Calculations on PdRu2O5 in Pmn21 with r²SCAN yield a V/N of 10.9 Å³ per atom.

Calculations on Mg3SiPN5 in Pna21 with r²SCAN+rVV10 yield a V/N of 10.7 Å³ per atom.

With r²SCAN, we obtain for LuAl3O6 in P4/nmm a V/N of 11.9 Å³ per atom.

With r²SCAN, we obtain for InSnO3 in R-3 a V/N of 15.1 Å³ per atom.

With r²SCAN, we obtain for Mn3B in Pnma a V/N of 10.8 Å³ per atom.

With r²SCAN+rVV10, we obtain for RhNbF8 in P-1 a V/N of 13.3 Å³ per atom.

With r²SCAN, we obtain for ZrTa5C2 in P21/m a V/N of 15.6 Å³ per atom.

With r²SCAN, we obtain for ReIr in Pmma a V/N of 14.3 Å³ per atom.

With r²SCAN+U, we obtain for OsVO4 in I41md a V/N of 10.4 Å³ per atom.

With r²SCAN, we obtain for HfTiCr2Ge2 in P-62m a V/N of 15.7 Å³ per atom.

With HSE, we obtain for BaGeO2 in P-1 a V/N of 18.5 Å³ per atom.

Calculations on W6Ge in P4/mmm with r²SCAN yield a V/N of 15.7 Å³ per atom.

With r²SCAN+rVV10, we obtain for PdGeAs2 in Pbcn a V/N of 18.8 Å³ per atom.

With r²SCAN+rVV10, we obtain for ZnSnSe2 in P3m1 a V/N of 24.9 Å³ per atom.

With r²SCAN+rVV10, we obtain for Tm2GeTe4 in P4122 a V/N of 31.4 Å³ per atom.

Calculations on CsSr4YAs4 in Cc with r²SCAN yield a V/N of 33.3 Å³ per atom.

Calculations on LaPd6Si3 in P4/mmm with r²SCAN yield a V/N of 17.7 Å³ per atom.

With r²SCAN, we obtain for Cu3ScO3 in P2/c (no spin) a V/N of 12.4 Å³ per atom.

Calculations on ordered PdSe0.5S0.5 in Pmc21 with r²SCAN+rVV10 yield a V/N of 18.5 Å³ per atom.

Calculations on Pt3GeSe5 in P21/m with r²SCAN+rVV10 yield a V/N of 20.6 Å³ per atom.

Calculations on Cu5O4 in P-1 with r²SCAN+U yield a V/N of 10.8 Å³ per atom.

Calculations on Fe2P-type Pt2Ge with r²SCAN yield a V/N of 15.5 Å³ per atom.

Calculations on Mg2Pd3Ti2O12 in C2/m with r²SCAN+U yield a V/N of 11.9 Å³ per atom.

With r²SCAN, we obtain for Mg5Sn3Ge2P10 in Pna21 a V/N of 23.9 Å³ per atom.

Calculations on ordered Mg0.5Zn0.5Te in Pna21 with HSE yield a V/N of 31.4 Å³ per atom.

With r²SCAN+rVV10, we obtain for B2O3 in I213 a V/N of 42.4 Å³ per atom. Experimentally, B2O3 (P3121) has a volume of 9.05 Å³/atom (diffraction).

With r²SCAN, we obtain for Sr3AuPO2 in Pbcm a V/N of 22.5 Å³ per atom.

With r²SCAN+rVV10, we obtain for Ga2TeF4 in Pc a V/N of 16.4 Å³ per atom.

Calculations on Lu2In3P5 in P21/c with r²SCAN+rVV10 yield a V/N of 23.0 Å³ per atom.

Calculations on ZnNi2GeO5 in C2/c with r²SCAN+U yield a V/N of 10.1 Å³ per atom.

Calculations on layered LiMoO2 in R-3m with HSE yield a V/N of 8.8 Å³ per atom.

With r²SCAN+rVV10, we obtain for YCrNbO7 in P21/c a V/N of 13.7 Å³ per atom.